First-principles data

Crystal	Symmetry	Theory	Calculated band gap [eV]	measured
CdB$_3$O$_3$(OH)$_5$·H$_2$O	P$\bar{1}$, no. 2	r²SCAN+rVV10	5.07	-
CrIr$_4$Ru	C2/m, no. 12	r2SCAN meta-GGA	0.00	-
Ga$_3$Pu$_5$	I4/mcm, no. 140	r2SCAN meta-GGA	0.00	-
AcNa$_3$Pu$_2$S$_6$	C2/m, no. 12	HSE06 hybrid DFT	2.76	-
ScHf2ZrP4	P2/m	r2SCAN meta-GGA	0.00	-
Ba2CoF6	Cmce	HSE06 hybrid DFT	5.21	-
Mg2SnI6	C2/m	HSE06 hybrid DFT	3.08	-
Li4Sr2PbSn	Pmm2	HSE06 hybrid DFT	0.00	-
O$_4$VW	Pna2$_1$, no. 33	HSE06 hybrid DFT	0.39	-
ordered K$_{0.5}$Li$_{0.5}$PbBr$_3$	R3, no. 146	HSE06 hybrid DFT	3.63	-
WMoSe2S2	P3m1	HSE06 hybrid DFT	0.88	WMoSe2S2 (alloy, P63/mmc): optical gap = 1.74 eV (nanostructure, UV-Vis absorbance)
C$_{12}$H$_{16}$AgClN$_4$O$_6$	P$\bar{4}$2$_1$c, no. 114	HSE06 hybrid DFT	6.64	-